Q: What does AM05 give for Li3H3I2ClBr3 (Cm) (+1% biaxial strain in the (001) plane)?
A: The atomic volume is 27 Å³/atom.

Q: What does r²SCAN give for ScHf3Zr (Cm)?
A: The atomic volume is 23 Å³/atom.

Task: estimate the r²SCAN-L result for CaAg2In (Fm-3m).
Answer: atomic volume 22 Å³/atom

Experimentally, NbAs (I41md) has a volume of 17.39 Å³/atom (diffraction).
Q: What does PET-MAD-S 1.6 (machine-learned potential) give for NbAs (P4/nmm)?
A: The atomic volume is 17 Å³/atom.